Simulation summary

Q: What does SevenNet-l3i5+D3(BJ) (machine-learned potential) give for monoclinic As2CsF8Rb [C2, monoclinic]?
A: The V/N is 20.2 Å^3/atom.

As measured, In0.5Al0.5N (alloy, wurtzite, P63mc) has an optical gap of 2.56 eV (film, sputtered on sapphire, degenerate n-type 10^20-10^21 cm-3, Burstein-Moss shifted).
Task: estimate the HSE06 hybrid DFT result for rhombohedral ordered In0.5Al0.5N [R-3m, rhombohedral] (at p = 5 GPa).
Answer: calculated lowest direct bandgap 3.744 eV

Task: estimate the PET-OMAD-S (machine-learned potential) result for orthorhombic Al4As4GaP [Imm2, orthorhombic] (at p = 6 GPa) (remark: without LO-TO splitting).
Answer: maximum zone-center phonon frequency (no LO-TO splitting) 462 1/cm

Task: estimate the PET-MAD-S 1.6 (machine-learned potential) result for Sn2GeSi [Fmm2] (-0.5% biaxial strain in the (100) plane).
Answer: V/N 29.3 Å^3/atom

Task: estimate the GGA-PBEsol result for B2 ScRh [Pm-3m] (remark: without LO-TO splitting).
Answer: maximum zone-center phonon frequency (no LO-TO splitting) 198 1/cm

Q: What does GGA-PBEsol give for tetragonal Fe6MoSi4W [I4/mmm, tetragonal]?
A: The compression modulus is 283 GPa.

Q: What does HSE06 hybrid DFT give for Sr2Ru [Fm-3m]?
A: The highest Γ-point phonon frequency of the simulation cell is 150.4 1/cm.

Task: estimate the r2SCAN meta-GGA result for delafossite AgAlO2 [R-3m, rhombohedral] ((10-10) biaxial strain, ε = -0.75%).
Answer: strain perpendicular to the (10-10) plane 0.376 %

Q: What does SOGGA give for rhombohedral ordered Ga0.5Al0.5P [R-3m, rhombohedral] ((0001) biaxial strain, ε = +2%) (remark: without LO-TO splitting)?
A: The maximum zone-center phonon frequency (no LO-TO splitting) is 458 1/cm.

As measured, AgAlS2 (chalcopyrite, I-42d) has a band gap of 3.13 eV.
Task: estimate the HSE06 hybrid DFT result for rhombohedral AgAlS2 [R-3m, rhombohedral].
Answer: calculated lowest direct bandgap 3.204 eV

Q: What does r2SCAN meta-GGA give for tetragonal CuMnZn6 [P4/mmm, tetragonal] ((001) biaxial strain, ε = -2%)?
A: The magnetization M is 0.44 μ_B/atom.

Q: What does r2SCAN meta-GGA give for trigonal As2In4NP [P3m1, trigonal]?
A: The ΔHf is -0.14 eV atom⁻¹.

Task: estimate the HSE12s result for monoclinic Cd3Cu2FeO6 [C2/m, monoclinic] (remark: doubtful).
Answer: calculated electronic band gap 0.32 eV

Task: estimate the PET-OMat-S (machine-learned potential) result for hexagonal GaPt5 [P-62m, hexagonal].
Answer: elastic tensor component C11 240.3 GPa, elastic tensor component C12 248.2 GPa, elastic tensor component C13 174.4 GPa, elastic tensor component C33 277.4 GPa and elastic tensor component C44 8.12 GPa

Q: What does PBEsol+SOC give for tetragonal AlNaO4V [I-4, tetragonal]?
A: The density of states N(E) averaged over approximately EF ± 0.2 eV is 0.543 states/eV per atom, the largest local magnetic moment (spin contribution) is 0.905 μ_B and the largest orbital moment magnitude on any atom is 0.008 μ_B.

Q: What does GGA-PBEsol give for trigonal CdF6SrZn [P312, trigonal]?
A: The V/N is 15.3 Å^3/atom.

Q: What does GGA-PBEsol give for CsLiTeBr4Cl2 [C2]?
A: The compression modulus is 12 GPa.

Q: What does r2SCAN meta-GGA give for tetragonal ordered InAs0.2Sb0.8 [I-4m2, tetragonal] (remark: without LO-TO splitting)?
A: The maximum zone-center phonon frequency (no LO-TO splitting) is 198 1/cm.

Task: estimate the HSE06 hybrid DFT result for Cu2Ga2Se3S [C2] (at 3 GPa).
Answer: maximum first-shell S–neighbour separation r_max 2.292 Å and (V − V0)/V0 -3.909 %

Task: estimate the TM result for cubic InIrMgZr [F-43m, cubic] (-3% uniaxial deformation along [110]).
Answer: calculated lowest direct bandgap 1.341 eV

Q: What does GGA-PBEsol give for orthorhombic P3PdSi2 [Imm2, orthorhombic]?
A: The density of states N(E) averaged over approximately EF ± 0.2 eV is 0.139 states/eV per atom, the polycrystalline shear modulus in the Voigt-Reuss-Hill approximation is 49.95 GPa, the Young's modulus (Voigt–Reuss–Hill average) is 130.1 GPa, the direction-averaged ωp is 2.141 eV, the direction-averaged ρλ is 53.70 10⁻¹⁶ Ω m² and the ν_VRH is 0.302.

Task: estimate the rVV10 result for monoclinic C2O4Si [C2/c, monoclinic].
Answer: lowest Γ-point phonon frequency excluding acoustic modes (imaginary reported as negative) -45.06 1/cm

Task: estimate the DD-RSH-CAM result for cubic Al3BN4 [P-43m, cubic] ((110) biaxial strain, ε = +0.5%).
Answer: calculated electronic band gap 5.49 eV

Task: estimate the r2SCAN+SOC result for rhombohedral AlGa4N2P3 [R3m, rhombohedral].
Answer: V/N 16.5 Å^3/atom

Task: estimate the PBEsol+D3 result for rhombohedral ordered Cd0.2Zn0.8Te [R3m, rhombohedral].
Answer: ΔHf -0.21 eV atom⁻¹

Task: estimate the r2SCAN meta-GGA result for orthorhombic GePt3Si2TiZr2 [Imm2, orthorhombic] (+2.25% [010]/[001] shear strain).
Answer: static relative permittivity 20.3

As measured, TeZn (P63mc) has a band gap of 2.3 eV (nanostructure, micro-photoluminescence of single nanowires at room temperature).
Task: estimate the TASK result for wurtzite TeZn.
Answer: calculated electronic band gap 2.65 eV

Q: What does PET-OMat-S (machine-learned potential) give for Gd3Pd5RhIn3 [Imm2]?
A: The ΔHf is -0.76 eV atom⁻¹.

Q: What does HSE06 hybrid DFT give for Al2PN [P4/mmm]?
A: The V/N is 12.3 Å^3/atom.

Q: What does HSE06 hybrid DFT give for NaIrTe2 [P63/mmc] (+1.5% biaxial strain in the (0001) plane)?
A: The calculated lowest direct bandgap is 1.125 eV, the energy relative to the unstrained structure is 5.026 meV atom⁻¹ and the average in-plane stress (tensile positive) is 2.040 GPa.

Task: estimate the r2SCAN+rVV10 result for hexagonal GeIn2Ni3 [P6/mmm, hexagonal].
Answer: ΔHf -0.18 eV atom⁻¹

Task: estimate the GGA-PBEsol result for tetragonal Cd2Mg3Se6Zn [P-4m2, tetragonal].
Answer: θD from the mean sound velocity 217.2 K